Formula & Space group & Case & Method & Result & expt. \\
\hline
GaIn$_{3}$SSe$_{3}$ & P3m1 & biaxially strained by -3% in the (0001) plane & LDA & average volume per atom 25.4 Å³ per atom & - \\
Al$_{3}$W & I4/mmm & - & PBE & density ρ 7.200 g/cm³; mean nearest-neighbour distance 2.715 Å; unit-cell parameter a 3.840 Å; c 8.282 Å; mean bond length between the Al site and its 12 nearest neighbours 2.788 Å & - \\
PtPd2NiSi4 & Pm & - & PBEsol & average volume per atom 14.0 Å³ per atom & - \\
MgZnO2 & P3m1 & P3m1 order with 33% unlike pairs & HSE06@PBE & theoretical band gap 3.30 eV & MgZnO2 (alloy, P63mc): band gap = 4.5 eV (film) \\